(0 1 0) ordered Mg₀.₅Zn₀.₅O surface (space group Pmc2₁), 5.7 Å film by GGA-PBE -> computed direct gap E_g,dir 2.335 eV [expt.: Mg0.5Zn0.5O (alloy, P63mc): band gap = 4.5 eV (film)]
(112̄0) ordered CdS₀.₅Se₀.₅ surface (space group P3m1), 6.4 Å film by HSE06@PBE -> computed direct gap E_g,dir 2.650 eV
BAlNP (space group R3m), (11-20) surface, 7.9 Å film by GGA-PBEsol -> computed direct gap E_g,dir 1.291 eV
(112̄0) LiGaAsI surface (space group R3m), 12.4 Å film by HSE06@PBE -> computed direct gap E_g,dir 1.730 eV
(112̄0) ZnSiN₂ surface (space group R3m), 9.2 Å film by HSE03 -> computed direct gap E_g,dir 2.126 eV
ScInN2 (space group P3m1), (11-20) surface, 7.1 Å film by GGA-PBEsol -> computed direct gap E_g,dir 1.480 eV
SiGeO4 (space group I41md) by HSE06@PBE -> computed direct gap E_g,dir 5.125 eV
(1 0 0) GeSi₅ surface (space group I4̄m2), 5.8 Å film, hydrogen-capped by GGA-PBE -> computed direct gap E_g,dir 1.552 eV
(0 1 0) ordered Sn₀.₅Ge₀.₅Te surface (space group Cm), 8.6 Å film by HSE06@PBE -> computed direct gap E_g,dir 1.194 eV
(1 0 0) rutile TiO₂ surface (space group P4₂/mnm), 11.5 Å film by HSEsol -> computed direct gap E_g,dir 3.542 eV [expt.: bulk TiO2 (rutile, P42/mnm): smallest direct gap = 3.2 eV]
(101̄0) ordered Si₀.₅Sn₀.₅ surface (space group P6₃mc), 11.1 Å film, hydrogen-capped by GLLB-SC -> computed direct gap E_g,dir 1.395 eV
α-quartz SiO2 (space group P3221), (0001) surface, 10.9 Å film by r2SCAN meta-GGA -> computed direct gap E_g,dir 4.511 eV [expt.: bulk SiO2 (P42/mnm): optical gap = 8.75 eV (single crystal, 290 K, optical absorption threshold)]
zinc-blende CdTe (space group F-43m), (110) surface, 6.9 Å film by HSE06@PBE -> computed direct gap E_g,dir 2.223 eV [expt.: bulk CdTe (F-43m): band gap = 1.45 eV (298 K)]
ordered KCl₀.₅Br₀.₅ (space group R3̄m) by HSE06@PBE -> computed direct gap E_g,dir 6.035 eV
Ag₃In₂BiO₆ (space group C2/m) by PBEsol+D3(BJ) -> computed direct gap E_g,dir 2.028 eV
(1 0 0) Si₂CGe surface (space group Pmn2₁), 6.7 Å film by GGA-PBE -> computed direct gap E_g,dir 0.743 eV
(112̄0) Cd₂HgS₂Se surface (space group P3m1), 8.6 Å film by MS2 -> computed direct gap E_g,dir 1.431 eV
(112̄0) wurtzite MgSe surface, 6.3 Å film by HSE06@PBE -> computed direct gap E_g,dir 3.731 eV [expt.: bulk MgSe (zinc blende, F-43m): band gap = 4.05 eV (300 K)]
(112̄0) ordered InAs₀.₅Sb₀.₅ surface (space group P3m1), 9.0 Å film by GGA-PBE -> computed direct gap E_g,dir 0.894 eV [expt.: InAs0.5Sb0.5 (alloy, zinc blende, F-43m): band gap = 0.11 eV (film, 5 K, magneto-infrared transmission)]
Li2HfF6 (space group P-31m), (11-20) surface, 10.1 Å film by GGA-PBE -> computed direct gap E_g,dir 4.778 eV
Cd3HgTe4 (space group Cm), (010) surface, 6.9 Å film by DFT-LDA -> computed direct gap E_g,dir 1.686 eV [expt.: Cd0.75Hg0.25Te (alloy, F-43m): optical gap = 1.03 eV (film, electrodeposited, annealed at 300 C, optical absorption)]
4H-SnS₂ (space group P6₃mc), isolated sheet, 2 layers by PBE+D2 -> computed direct gap E_g,dir 1.676 eV [expt.: bulk SnS2 (CdI2 type (C6), P-3m1): smallest direct gap = 2.88 eV (direct transition, optical absorption)]
(1 1 0) CsBrF surface (space group I4/mmm), 12.1 Å film by HSE06@PBE -> computed direct gap E_g,dir 3.930 eV
(1 0 0) ordered Ga₀.₈Al₀.₂P surface (space group Imm2), 7.8 Å film by PBE+D4 -> computed direct gap E_g,dir 1.345 eV